First-principles data

compound	space group	case	experimental value	theory	remark	result
LaScO3	P21/m	(001) surface, 6.4 Å film	bulk LaScO3 (Pnma): band gap = 6.0 eV (onset of optical conductivity)	HISS+SOC	-	computed min. direct gap 5.247 eV
orthorhombic PbTe2	Pnnm	(001) surface, 9.5 Å film	-	PBEsol	-	ionization potential (IP) 4.44 eV
orthorhombic Zr5In	Cmmm	(100) surface, 4.4 Å film	-	HSE12s	-	electron work function 3.54 eV
hexagonal Zr3PtPd2Al3	P-62m	-	-	WC	-	near-Fermi-level density of states (DOS, window half-width ≈ 0.2 eV) 0.724 states/eV per atom
orthorhombic Ti4GeN2	Cmcm	-	-	r²SCAN	-	near-Fermi-level density of states (DOS, window half-width ≈ 0.4 eV) 0.475 states/eV per atom
trigonal In6Ga2Te3Se5	P3m1	neutral V_In defect (site 4 of 6), 48-atom cell	-	HSE06+D3(BJ)	-	computed energy gap between occupied and unoccupied states 0.000 eV
rhombohedral cobalt	R-3m	(0001) surface, 14.7 Å film	-	r2SCAN+rVV10	doubtful	DOS spin polarization near E_F -63.76 %
orthorhombic YPd2Si	Pnma	(100) surface, 7.3 Å film	-	HSE06	-	near-Fermi-level density of states (DOS, window half-width ≈ 0.2 eV) 0.640 states/eV per atom
monoclinic Y5HfP6	C2/m	-	-	PBEsol	without LO-TO splitting	maximum zone-center phonon frequency (no LO-TO splitting) 327 1/cm
tetragonal Hf3Al2	P42/mnm	(100) surface, 3.7 Å film	-	PET-MAD-S 1.6 (machine-learned potential)	-	surface formation energy 2.13 J m-2
rhombohedral CoAg2Al2	R3m	(11-20) surface, 5.6 Å film	-	r²SCAN	-	electron work function 4.07 eV
monoclinic Sc6InGaAl4N12	Cm	-	-	WC	doubtful: it includes the strain energy of another functional's geometry	ΔE_f -1.56 eV atom⁻¹